Calculated properties

According to HSE06@PBE, SrCaSn2O6 in P4/mmm has a calculated smallest direct gap of 3.768 eV.

At the hybrid DFT (HSE06) level, SbFeO2F2 in C2/c shows a magnetic moment of 0.00 μB per atom.

At the hybrid DFT (HSE06) level, 1T-SnSe2 in P-3m1 shows a calculated smallest direct gap of 1.540 eV. As measured, it has a smallest direct gap of 1.62 eV (CdI2 type (C6), direct transition, optical absorption).

At the PET-OMat-S (machine-learned potential) level, ZnNi2O4 in I4_1/a shows a volume of 10.2 Å³ per atom.

According to DFT (PBE), NbReSe2Te2 in P2/m (remark: doubtful: it includes the strain energy of another functional's geometry) has a formation energy of -0.30 eV per atom.

According to DFT (PBEsol), LaMnPS in P4/nmm has a formation energy of -1.13 eV per atom.

According to PBE+U+D3(BJ), 2H-copper aluminum dioxide in P6_3/mmc (remark: doubtful: it includes the strain energy of another functional's geometry) has an energy relative to the R3m structure of -423.0 meV/atom.

According to DFT (r2SCAN), Fe2Co3MnNi2 in Pmmm has a magnetic moment of 1.93 μB per atom.

According to PBE+D3(BJ), TlGaSeTe in R3m has a volume of 29.6 Å³ per atom.

At the PET-OMat-S+D3(BJ) (machine-learned potential) level, rock salt zinc monosulfide in Fm-3m shows an energy relative to the P63mc (form 1) structure of 250.8 meV/atom.

According to HSE06@PBE, Al2AsPO8 in I-4 (+2.4% equibiaxial strain in (001)) has a calculated band gap of 6.60 eV.

According to HSE06@PBE, Cd2SeTe in R3m has a calculated band gap of 0.79 eV.

At the rigid-ion Morse (force field) level, Mg3ZnO4 in Cmmm (-1.2% equibiaxial strain in (001)) shows an energy relative to the unstrained cell of 3.029 meV/atom and a mean in-plane stress, positive in tension of -4.368 GPa.

At the hybrid DFT (HSE06) level, a two-dimensional crystal of PbBi2Te4 shows a calculated smallest direct gap of 1.667 eV.

At the AM05 level, MgCu2ZrO4 in P-6m2 (remark: doubtful: it includes the strain energy of another functional's geometry) shows a formation energy of -1.70 eV per atom.

According to GFN1-xTB (tight binding), W4SSe7 in P3m1 (+3.6% uniaxial strain parallel to [1-100]) has a calculated smallest direct gap of 1.163 eV.

According to DFT (PBE), Sr2TiVO6 in P4/mmm has a magnetic moment of 0.09 μB per atom.

According to DFT (PBEsol), In3GaPAs3 in Pmm2 (+0.75% uniaxial strain along [100]) has an energy relative to the unstrained cell of 0.289 meV/atom and a uniaxial stress, positive in tension of 0.499 GPa.

At the PBE+D3(BJ) level, Sb2STe2 in R3m (under 3 GPa pressure) shows a lowest optical phonon at the zone centre (negative if imaginary) of 59.31 cm⁻¹.

According to RPBE, Ag6Al5GaO12 in P-31m (remark: doubtful: it includes the strain energy of another functional's geometry) has a formation energy of -1.63 eV per atom.

At the DFT (LDA) level, trigonal K3NaCr2O8 (-2% uniaxial strain parallel to [0001]) shows a volume of 14.3 Å³ per atom. Experiment gives unstrained K3NaCr2O8 (P-3m1) a volume of 15.96 Å³/atom (diffraction).

According to DFT (LDA), GdRh3B in Pm-3m (-2.4% uniaxial strain parallel to [001]) has a density of states within about 0.2 eV of the Fermi level of 0.680 states/eV per atom, a spin polarisation near the Fermi level of 0.02 % and a largest spin moment on one atom of 6.908 μB.

At the PET-OMat-S (machine-learned potential) level, ZnCdSeTe in Pmm2 (+1% uniaxial strain parallel to [010]) shows a volume of 29.8 Å³ per atom.

At the PBE+D3(BJ)+SOC level, caesium iodide (CsI) in Fm-3m (-3% equibiaxial strain in (001)) shows a volume of 53.8 Å³ per atom. Experimentally, unstrained CsI (Pm-3m) has a volume of 47.62 Å³/atom (diffraction).

According to DFT (LDA), Föppl-structure dilithium peroxide (+1.5% equibiaxial strain in (0001)) has a mean electronic relative permittivity of 3.192, a long-wavelength refractive index (mean over directions) of 1.787 and a birefringence (extraordinary less ordinary index) of 0.321.

At the DFT (PBE) level, Ba2ZrTiO6 in P4/mmm (+3% shear strain between [001] and [110]) shows a hole mass (harmonic mean over directions) of 1.270 m_e, an energy relative to the unstrained cell of 3.964 meV/atom and a shear stress of 2.988 GPa.

At the DFT (LDA) level, Hf3Zr3SiC2N3 in Cm (+0.8% equibiaxial strain in (001)) shows a density of states within about 0.4 eV of the Fermi level of 0.283 states/eV per atom.

At the PBE+D3 level, Cu2AlGaO4 in P312 (remark: doubtful) shows a hole mass (harmonic mean over directions) of 3.951 m_e.

According to HSE06@PBE, HfZrO4 in P-4m2 (+1.12% shear strain between [110] and [001]) has a calculated band gap of 6.28 eV.

At the DFT (r2SCAN) level, potassium hexabromoselenate(IV) (K2SeBr6) in Fm-3m (+1% uniaxial strain parallel to [111]) shows an energy relative to the unstrained cell of 0.203 meV/atom and a uniaxial stress, positive in tension of 0.230 GPa.

At the PET-OMat-S (machine-learned potential) level, Ga3Al3Sb5P in P3m1 shows a volume of 28.6 Å³ per atom.

At the DFT (r2SCAN) level, ScInN2 in P4/mmm shows a volume of 12.1 Å³ per atom.